{"formula": "312 MAX phase C2GeTi3", "xc": "rVV10", "elastic constant C33 [GPa]": 314, "elastic constant C44 [GPa]": 124, "elastic constant C66 [GPa]": 125}
{"formula": "CdGe2Na2Se6", "sg": "Cc", "xc": "RPBE", "remark": "it relaxed far from the starting structure", "volume [Å³ per atom]": 33.5, "experiment": "volume 27.11 Å³/atom (296 K, diffraction)"}
{"formula": "Au", "sg": "Fm-3m", "xc": "optB88-vdW", "elastic constant C33 [GPa]": 154, "elastic constant C44 [GPa]": 24.1, "elastic constant C66 [GPa]": 24.1, "experiment": "C44 41.5 GPa (single crystal)"}
{"formula": "Ca3O6W", "sg": "P21/c", "xc": "SCAN", "volume [Å³ per atom]": 12.7, "experiment": "volume 12.91 Å³/atom (diffraction)"}
{"formula": "spinel Ga2O4Zn", "xc": "optB88-vdW", "isotropic shear modulus [GPa]": 79.2, "isotropic Young's modulus [GPa]": 206, "isotropic Poisson's ratio": 0.304, "elastic constant C11 [GPa]": 241, "elastic constant C12 [GPa]": 143, "elastic constant C13 [GPa]": 143, "experiment": "Young's modulus 227 GPa (polycrystal)"}
{"formula": "rutile GeO2", "sg": "P42/mnm", "xc": "r2SCANh", "elastic constant C33 [GPa]": 615, "elastic constant C44 [GPa]": 165, "elastic constant C66 [GPa]": 272, "experiment": "C33 599.4 GPa (rutile structure, 298 K), C44 161.5 GPa (single crystal, ultrasonics), C66 258.4 GPa (rutile structure, 298 K)"}
{"formula": "O'3-NaNiO2", "sg": "C2/m", "xc": "rev-vdW-DF2", "volume [Å³ per atom]": 10.0, "experiment": "volume 9.98 Å³/atom (diffraction)"}
{"formula": "Cr", "sg": "Im-3m", "xc": "optB86b-vdW", "spin moment of Cr [μB]": 0.80, "experiment": "ordered moment 0.59 μB (bcc, for Cr, antiferromagnetic, bulk)"}